NiPdO₂ (space group #98), temperature: 300 | Boltzmann equation in r2SCAN+U (remark: without scattering by spins) | κ_l,avg at room temperature from r²SCAN+U 27.7 W/(m·K) | minimum over directions of the lattice thermal conductivity κ_l at room temperature from Boltzmann transport using r2SCAN with a Hubbard U correction 26.79 W/(m·K) | ratio of κ_ph along the most conductive direction to that along the least conductive (300 K, Boltzmann equation, r²SCAN+U) 1.05
Tb₂PBr₂ (space group #164) | DFT-r2SCAN | D_calc 5.99 g/cc | energy relative to competing phases -86 meV/atom | N(E_F) 0.25 per eV per atom
platinum ditelluride (space group #166) | r2SCAN+rVV10 | average volume per atom 27.1 Å³ per atom; vs experiment: PtTe2 (P-3m1): volume 24.43 Å³/atom (diffraction)
uranium orthosilicate (space group #141) | r2SCAN+U | calculated energy band gap 1.68 eV
andalusite (Al₂SiO₅), (110) surface | DFT-r2SCAN | surface energy per unit area 0.82 J m-2
ordered ZnAs₀.₅P₀.₅ (space group #29) | DFT-r2SCAN | D_calc 5.38 g/cc | energy relative to competing phases 45 meV/atom | crystal binding energy relative to isolated atoms 2.52 eV atom⁻¹
Ta₃Be₂GaC (space group #227) | DFT-PBEsol | D_calc 11.79 g/cc | energy relative to competing phases 42 meV/atom | N(E_F) 0.31 per eV per atom
Pd5Ag3Au4 (space group P-4m2), pair: Ag Au | a learned potential | energy cost of the most favorable two-atom site exchange from a machine learning interatomic potential, in cells relaxed by that potential and not by DFT 0.03 eV | MLIP energy of the most stable alternative ordering relative to the crystal (smallest cells, or any cell if clearly below the crystal, relaxed with the MLIP but not DFT) 2 meV/atom